formula & symmetry & system & method & remark & result & experimental value \\
\hline
CrV$_2$ZrC$_4$ & R3m & - & GGA-PBEsol & - & D(E) averaged from about 0.2 eV below to about 0.2 eV above E$_F$ 0.580 states/eV per atom; spin polarization near E$_F$ 17.05 %; maximum local spin moment 1.040 μB & - \\
InNbHf$_2$ & Cmcm & - & GGA-PBEsol & without LO-TO splitting & maximum zone-center phonon frequency (no LO-TO splitting) 188 cm-1 & - \\
distorted-rutile NbO$_2$ & I4$_1$/a & - & HSE & - & calculated direct band gap 1.595 eV; Hill-averaged shear modulus G$_H$ 99.75 GPa; Young's modulus (Voigt–Reuss–Hill average) 263.2 GPa; C11 429.5 GPa; C12 107.8 GPa; C13 175.9 GPa & shear modulus = 97.7 GPa (tetragonal, 298 K, Hill average from single-crystal constants, ultrasonic pulse), C11 = 433 GPa (low-temperature phase (distorted rutile), single crystal, low temperature), C12 = 93 GPa (295 K, ultrasonic velocities), C13 = 173 GPa (295 K, ultrasonic velocities) \\
TiLiNO & Pmmn & - & r²SCAN & - & formation energy -2.3 eV atom⁻¹ & - \\
AuLi$_5$Y$_4$La$_2$ & I4/mmm & - & MVS & - & D(E) averaged from about 0.4 eV below to about 0.4 eV above E$_F$ 0.941 states/eV per atom & - \\
VCsCl$_6$ & R$\bar{3}$m & - & HISS & - & C33 17.30 GPa; C44 0.37 GPa; ν$_H$ 0.377 & - \\
BiCoTa$_3$ & P2$_1$/m & on the lattice of Zr3CoBi & r²SCAN & - & average nearest-neighbor distance 2.616 Å; mean first-shell distance at the Ta site 2.873 Å & - \\
Ni$_5$Pt$_3$ & I$\bar{4}$m2 & - & GGA-PBEsol & - & minimum optical phonon frequency ω$_{min}$ at the Γ point (imaginary modes negative) 96.51 cm-1 & - \\
SnSSe & Ima2 & - & optB88-vdW & - & average volume per atom 31 Å^3/atom & - \\
IrNa$_4$S$_4$ & C2/m & - & PBEsol+SOC & not the ground state & D(E) averaged from about 0.2 eV below to about 0.2 eV above E$_F$ 0.707 states/eV per atom; maximum local spin moment 0.873 μB; largest magnitude of the atomic orbital moment μ$_L$ 0.233 μB & - \\
GaBPAs & R3m & - & optB88-vdW & without LO-TO splitting & maximum zone-center phonon frequency (no LO-TO splitting) 695 cm-1 & - \\
Mo$_5$MgSe$_8$ & F$\bar{4}$3m & - & PET-OMat-S (machine-learned potential) & - & minimum optical phonon frequency ω$_{min}$ at the Γ point (imaginary modes negative) 64.87 cm-1 & - \\
TaTi$_2$C & P6$_3$/mmc & at 10 GPa & r²SCAN & - & a-axis lattice constant 2.951 Å; unit-cell edge length c 14.39 Å; crystallographic density D$_x$ 8.837 g cm⁻³; average nearest-neighbor distance 2.297 Å; minimum first-shell distance around Ti 2.082 Å; maximum first-shell Ti–neighbour separation r$_{max}$ 2.082 Å & - \\
MoN & P6$_3$/mmc & -1.5% biaxial strain in the (11-20) plane & r²SCAN & doubtful & E(ε) − E(0) 11.08 meV atom⁻¹ & - \\
Rh3PtAl4 & Pmmm & - & GGA-PBEsol & - & D(E) averaged from about 0.2 eV below to about 0.2 eV above E$_F$ 0.257 states/eV per atom; Hill-averaged shear modulus G$_H$ 99.37 GPa; Young's modulus (Voigt–Reuss–Hill average) 257.4 GPa; ν$_H$ 0.295; longitudinal acoustic velocity (polycrystalline average) 6.019 km s⁻¹; aggregate shear-wave velocity V$_S$ 3.244 km s⁻¹ & - \\
C$_5$H$_5$Cl$_3$Ti & P2$_1$/m & at 2 GPa & HSE06+D3(BJ) & - & calculated direct band gap 3.752 eV & - \\